Computed values

tetragonal TiAu2 (No. 139) by DFT-r2SCAN -> average volume per atom 16.9 Å³/atom [experimental value: volume 16.74 Å³/atom (diffraction)]
NiAs-type PtSn (No. 194) by DFT-r2SCAN -> average volume per atom 20.3 Å³/atom [experimental value: volume 19.78 Å³/atom (diffraction)]
orthorhombic Bi2SeS2 (No. 62) by r2SCAN+rVV10 -> average volume per atom 26.1 Å³/atom
tetragonal Cd3MnTe4 (No. 121) by DFT-r2SCAN -> average volume per atom 34.3 Å³/atom
hexagonal LaIr3Ge2 (No. 191) by DFT-r2SCAN -> average volume per atom 17.7 Å³/atom
orthorhombic BaIn (No. 63) by rev-vdW-DF2 -> average volume per atom 39.3 Å³/atom
tetragonal Cu2BeGeSe4 (No. 121) by DFT-r2SCAN -> average volume per atom 20.3 Å³/atom
trigonal NiAuSb2 (No. 164) by DFT-r2SCAN -> average volume per atom 20.4 Å³/atom
A15 Nb3Ga (Pm-3n) by DFT-r2SCAN -> average volume per atom 17.2 Å³/atom [experimental value: volume 17.21 Å³/atom (diffraction)]
hexagonal Ta2N (No. 162) by DFT-r2SCAN -> average volume per atom 13.3 Å³/atom
tetragonal Mg2ZrSn (No. 123) by DFT-r2SCAN -> average volume per atom 21.2 Å³/atom
Hf4ZnN2 (Cmcm) by DFT-r2SCAN -> average volume per atom 14.9 Å³/atom
monoclinic Ag2HgSiSe2S2 (No. 5) by DFT-HSE06 -> average volume per atom 24.2 Å³/atom
tetragonal Al4Sb3P (No. 121) by r2SCAN+rVV10 -> average volume per atom 26.7 Å³/atom
MgZrN2 (I41/amd) by DFT-r2SCAN -> average volume per atom 11.4 Å³/atom
tetragonal CuCd2InSe4 (No. 121) by DFT-r2SCAN -> average volume per atom 26.6 Å³/atom
orthorhombic K2BeSe2 (No. 72) by DFT-r2SCAN -> average volume per atom 26.7 Å³/atom
rhombohedral Hf4CN3 (No. 166) by DFT-r2SCAN -> average volume per atom 11.8 Å³/atom
cubic Ti6Rh7Al16 (No. 225) by DFT-r2SCAN -> average volume per atom 15.1 Å³/atom
hexagonal Y5Si3C (No. 193) by DFT-r2SCAN -> average volume per atom 22.2 Å³/atom
LiCu (Fd-3m) by DFT-r2SCAN -> average volume per atom 12.5 Å³/atom
trigonal ScCrCl6 (No. 163) by r2SCAN+U+rVV10 -> average volume per atom 24.0 Å³/atom
tetragonal Li2CaSiO4 (No. 121) by r2SCANh -> average volume per atom 10.2 Å³/atom [experimental value: volume 10.33 Å³/atom (diffraction)]
C14 Laves phase Na2Ba (No. 194) by DFT-r2SCAN -> average volume per atom 47.1 Å³/atom [experimental value: volume 47.33 Å³/atom (diffraction)]
monoclinic CoNi4H (No. 10) by DFT-r2SCAN -> average volume per atom 9.2 Å³/atom
orthorhombic TiV2Mn (No. 71) by DFT-r2SCAN -> average volume per atom 13.2 Å³/atom
monoclinic P2Se3 (No. 14) by r2SCAN+rVV10 -> average volume per atom 25.3 Å³/atom
cubic CuIn5S8 (No. 216) by r2SCAN+rVV10 -> average volume per atom 21.8 Å³/atom
hexagonal NbMoSe4 (No. 187) by optB86b-vdW -> average volume per atom 21.0 Å³/atom
trigonal BaMgO2 (No. 152) by HSEsol -> average volume per atom 16.5 Å³/atom
orthorhombic Sb4Se3S3 (No. 26) by HSE06+D3 -> average volume per atom 24.1 Å³/atom
cubic Ga3Ge (No. 225) by DFT-r2SCAN -> average volume per atom 18.4 Å³/atom